DFT results

rVV10 predicts that ZrTiSe2Te2 (space group P3m1) has a volume of 27 Å³/atom.

PET-OMat-S (machine-learned potential) predicts that BaSr2S3 (space group P-3m1) has a volume of 30 Å³/atom.

HISS gives V4ReMo3 (space group Fmmm) a volume of 14 Å³/atom.

PBEsol predicts that NbCo3Al2 (space group P4/mmm) has a volume of 12 Å³/atom.

PET-OMat-S (machine-learned potential) predicts that SbAl3BAs5 (space group R3m) has a volume of 23 Å³/atom.

In the lab, MgTa2O6 (P42/mnm) shows a volume of 11.38 Å³/atom (diffraction). r2SCAN predicts that magnesium tantalate (MgTa2O6) (space group Amm2) has a volume of 17 Å³/atom.

In experiments on Sn (Fd-3m), the volume is 34.19 Å³/atom (diffraction). PBEsol gives gray tin (tin) a volume of 35 Å³/atom.

PBEsol gives ordered Si0.1Ge0.9 (space group I-4m2) (uniaxially strained by +1.6% along [110]) a volume of 23 Å³/atom.

PBEsol predicts that Ti4IrPd (space group P4/mmm) has a volume of 15 Å³/atom.

PBEsol+SOC predicts that Pd2PtCu (space group P4/mmm) has a volume of 14 Å³/atom.

r2SCAN gives Pb4HgS3Se2 (space group I4mm) a volume of 27 Å³/atom.

r2SCAN predicts that ordered In0.5Ga0.5 (space group P-6m2) has a volume of 23 Å³/atom.

r2SCAN predicts that ScInSnAl (space group P-1) has a volume of 21 Å³/atom.

r²SCAN+SOC gives CaLaRu2Sn2 (space group P4mm) a volume of 25 Å³/atom.

r²SCAN+rVV10 predicts that SrCaAuSb (space group F-43m) has a volume of 28 Å³/atom.

r²SCAN+SOC gives Ag7Sn (space group Fm-3m) (+0.5% (111) biaxial strain) a volume of 18 Å³/atom.